DFT results

HSE06 predicts that triclinic Cs₃LuH₆ (P-1) has a volume of 24.2 Å³/atom.
r²SCAN+U predicts that rhombohedral CuFe₃O₆ (R3) has a volume of 10.0 Å³/atom.
r²SCAN+rVV10 predicts that tetragonal MgIn₉ (P4/mmm) has a volume of 25.1 Å³/atom.
r²SCAN+D4 gives rhombohedral Ta₄AsSe₈ (R3m) (no spin) a volume of 26.3 Å³/atom.
r2SCAN gives monoclinic TlSrVO₅ (C2/c) a volume of 14.8 Å³/atom.
r2SCAN predicts that tetragonal La₃Th₂Ti₂N₈ (I4mm) has a volume of 15.4 Å³/atom.
r²SCAN+rVV10 predicts that tetragonal Li₂PbCd₁₃Se₁₆ (I-42m) has a volume of 28.0 Å³/atom.
r2SCAN gives trigonal ScHfRe₃Al (P-3m1) a volume of 17.0 Å³/atom.
r2SCAN gives CaPtSn (Pnma) a volume of 22.4 Å³/atom.
r2SCAN predicts that monoclinic Ta₄Ni₃Os₃Rh₂ (Pm) has a volume of 14.2 Å³/atom.
HSE06 gives TlInTeO6 (P321) a volume of 12.8 Å³/atom.
r²SCAN+rVV10 predicts that tetragonal KCu₂AsSe₄ (I-42m) has a volume of 23.8 Å³/atom.
r2SCAN gives triclinic Zn₉In(CN₂)₁₀ (P1) a volume of 13.3 Å³/atom.
As measured, CoSi2 (Fm-3m) has a volume of 12.87 Å³/atom (diffraction). r2SCAN predicts that fluorite-type CoSi₂ (Fm-3m) (no spin) has a volume of 12.5 Å³/atom.
HSE06+D3 gives tetragonal Ag₂InGaTe₄ (I-4) a volume of 30.8 Å³/atom.
Measurements on ZnSe (F-43m) find a volume of 22.76 Å³/atom (diffraction). r²SCAN+rVV10 gives ZnSe a volume of 22.5 Å³/atom.
r2SCAN gives monoclinic HoCuO₂ (P2₁/c) a volume of 13.5 Å³/atom.
r²SCAN+rVV10 predicts that orthorhombic Mg₄SnAs₄ (Cmcm) has a volume of 25.0 Å³/atom.
r2SCAN predicts that tetragonal Sr₂NiNbO₆ (I4/m) has a volume of 12.0 Å³/atom.
r²SCAN+rVV10 gives monoclinic La₂₉As₂₄Te₄Se₃ (C2/m) a volume of 31.0 Å³/atom.
r²SCAN+U predicts that trigonal Ca₄LaV₃O₁₃ (P-3) has a volume of 14.0 Å³/atom.
r2SCAN gives tetragonal CoPd₉ (P4/mmm) a volume of 14.6 Å³/atom.
r2SCAN gives tetragonal Sn₅TaO₈ (P-4b2) a volume of 17.2 Å³/atom.
r2SCAN predicts that hexagonal Zr₂CN (P6₃/mmc) has a volume of 12.8 Å³/atom.